When GaAlO3 (Cm) (+3.6% shear strain between [001] and [010]) is calculated with GGA-PBE, the ⟨dNN⟩ is 1.841 Å, the shortest Al–X distance (X in the first shell) is 1.790 Å and the maximum distance from Al to its first-shell neighbors is 2.128 Å.

We ran GGA-PBEsol on trigonal TiLaO3 (P3m1, no. 156) (on the lattice of LaLuO3) and found that its ⟨dNN⟩ is 2.161 Å and its ⟨dNN⟩ (Ti site, 4-fold coordination) is 2.092 Å.

When orthorhombic Ga2Sc2YN5 (Imm2, no. 44) is calculated with PET-MAD-S 1.6+D3(BJ) (machine-learned potential) (remark: without LO-TO splitting), the highest Γ-point phonon frequency is 698 cm^-1.

We ran HSE06@PBE on a sheet of MoTe2 and found that its theoretical band gap is 1.58 eV.

We ran GGA-PBEsol on tetragonal ordered Ni3Ga0.5Al0.5 (P4/mmm, no. 123) (at 4.5 GPa) and found that its unit cell dimension a is 3.499 Å, its unit-cell edge length c is 7.002 Å, its density is 8.697 g/cm^3, its ⟨dNN⟩ is 2.472 Å, its shortest Ni–X distance (X in the first shell) is 2.472 Å and its maximum distance from Ni to its first-shell neighbors is 2.477 Å.

When 1T-TaSe2 (-4.5% biaxial strain in the (0001) plane, other dimensions held) is calculated with PBE+D3(BJ), the ⟨dNN⟩ is 2.566 Å, the shortest Ta–X distance (X in the first shell) is 2.566 Å and the maximum distance from Ta to its first-shell neighbors is 2.566 Å.

We ran GGA-PBEsol on orthorhombic TiSi (Cmmm, no. 65) (remark: without LO-TO splitting) and found that its highest Γ-point phonon frequency is 365 cm^-1.

We ran GGA-PBE on tetragonal GaYSrO4 (I4mm, no. 107) (at 8 GPa) and found that its volume change is -4.997 %.

We ran GGA-PBEsol on stannite ZnCu2GeTe4 (-0.5% biaxial strain in the (001) plane) and found that its total energy per atom referenced to zero strain is 0.318 meV atom⁻¹ and its average in-plane stress (σxx + σyy)/2 (tensile > 0) is -0.342 GPa.

We ran GGA-PBEsol on fct PtFe and found that its density is 15.56 g/cm^3, its ⟨dNN⟩ is 2.657 Å, its unit cell dimension a is 2.683 Å, its unit-cell edge length c is 3.721 Å and its ⟨dNN⟩ (Fe site, 12-fold coordination) is 2.666 Å. Experimentally, PtFe (P4/mmm) has a = 2.722, c = 3.7 Å (diffraction). Experimentally, PtFe (tetraferroplatinum, tetragonal, P4/mmm) has a density of 15.16 g/cm³.

We ran GGA-PBEsol on tetragonal NiNa2Cl4 (I41/amd, no. 141) (no spin) (remark: doubtful) and found that its density of states within about 0.4 eV of the Fermi energy is 0.934 states/eV per atom.

When wurtzite ZnSe (P63mc) is calculated with PBE+D3(BJ) (remark: doubtful: it includes the strain energy of another functional's geometry), the formation enthalpy is -0.66 eV atom⁻¹. When ZnSe (F-43m) is measured, the formation enthalpy is -163 kJ/mol (298 K).

We ran GGA-PBEsol on TeSe (P1) (P1 order with 67% unlike pairs) and found that its volume per atom is 27.8 Å³/atom.

When rock-salt SnSe is calculated with LDA, the formation enthalpy is -0.39 eV atom⁻¹. Experiment gives SnSe (Pnma) a formation enthalpy of -91 kJ/mol.

When Ir2B3 (C2/m) (-1.5% uniaxial strain along [001]) is calculated with RPBE, the density of states within about 0.2 eV of the Fermi energy is 0.299 states/eV per atom.

We ran MACE-MPA-0+D3(BJ) (machine-learned potential) on orthorhombic GaB3N2P2 (Imm2, no. 44) (remark: doubtful: it relaxed to a cell whose proportions differ from the given one's by over 8%) and found that its volume per atom is 13.7 Å³/atom.

When B1 ZrC is calculated with GGA-PBE, the incompressibility is 223 GPa. Measurements on it find a bulk modulus of 223 GPa (rock salt, single crystal, from measured single-crystal elastic constants).

When trigonal CoFeO2 (P-3m1, no. 164) is calculated with GGA-PBE, the theoretical band gap is 0.00 eV.

We ran SCAN on trigonal ordered Sb2Se0.75Te0.25 (P3m1, no. 156) (-3.6% biaxial strain in the (0001) plane) and found that its density of states within about 0.4 eV of the Fermi energy is 0.385 states/eV per atom.

When tetragonal TiLaO2S (P4/mmm, no. 123) is calculated with GGA-PBE, the formation enthalpy is -2.50 eV atom⁻¹.

When tetragonal WCaO4 (I41/a, no. 88) (-2% biaxial strain in the (001) plane) is calculated with GGA-PBE, the hole conductivity effective mass (directional harmonic mean) is 2.159 m0, the total energy per atom referenced to zero strain is 5.953 meV atom⁻¹ and the average in-plane stress (σxx + σyy)/2 (tensile > 0) is -3.417 GPa.

When orthorhombic ordered Ba0.5Sr0.5TiO3 (Pmm2, no. 25) is calculated with GGA-PBEsol, the electron band mass is 0.64 m0.

We ran PET-OMAD-S (machine-learned potential) on rhombohedral ordered Si0.5Ge0.5 (R-3m, no. 166) and found that its frequency of the lowest Γ-point optical mode (negative values denote imaginary frequencies) is 69.62 cm^-1.

We ran GGA-PBEsol on γ′-AlNi3 (Pm-3m, no. 221) and found that its density of states within about 0.2 eV of the Fermi energy is 0.904 states/eV per atom, its average Fermi velocity is 2.378 10⁵ m/s, its near-EF spin polarization is -39.09 %, its highest spin magnetic moment among all atomic sites is 0.239 μB, its directionally averaged bare plasma frequency is 4.395 eV and its orientation-averaged ρλ product is 9.479 10⁻¹⁶ Ω m². When it is measured, the ordered moment is 0.075 μB (cubic Cu3Au type (L1_2), for Ni, magnetisation).

When hexagonal ReSSe (P-6m2, no. 187) is calculated with r²SCAN, the density of states within about 0.2 eV of the Fermi energy is 0.821 states/eV per atom.

When BaSrYTaO6 (F-43m) is calculated with GGA-PBE, the density is 6.462 g/cm^3, the ⟨dNN⟩ is 2.225 Å, the unit cell dimension a is 8.468 Å and the ⟨dNN⟩ (Y site, 6-fold coordination) is 2.230 Å.

When trigonal Al2Ru6Nb3Ti (P-3m1, no. 164) is calculated with GGA-PBEsol (remark: doubtful), the density of states within about 0.4 eV of the Fermi energy is 0.305 states/eV per atom.

We ran GGA-PBEsol on Pb3Ti2O7 (I4/mmm) and found that its density is 8.747 g/cm^3, its ⟨dNN⟩ is 2.120 Å, its unit cell dimension a is 3.907 Å, its unit-cell edge length c is 20.63 Å and its ⟨dNN⟩ (Ti site, 6-fold coordination) is 1.960 Å.

When O1-NiO2 (-0.75% biaxial strain in the (0001) plane) is calculated with HSE, the theoretical band gap is 2.44 eV.

We ran PET-MAD-S 1.6 (machine-learned potential) on rhombohedral AlGa3TlP5 (R3m, no. 160) and found that its frequency of the lowest Γ-point optical mode (negative values denote imaginary frequencies) is 36.89 cm^-1.

We ran LDA on hexagonal ScYO3 (P63/mmc, no. 194) and found that its theoretical lowest direct band-gap energy E_dir is 3.187 eV.

When YScBN3 (Imm2) is calculated with GGA-PBEsol, the density is 4.456 g/cm^3, the ⟨dNN⟩ is 1.919 Å, the unit cell dimension a is 3.120 Å, the b is 3.757 Å, the unit-cell edge length c is 11.87 Å and the ⟨dNN⟩ (B site, 6-fold coordination) is 2.107 Å.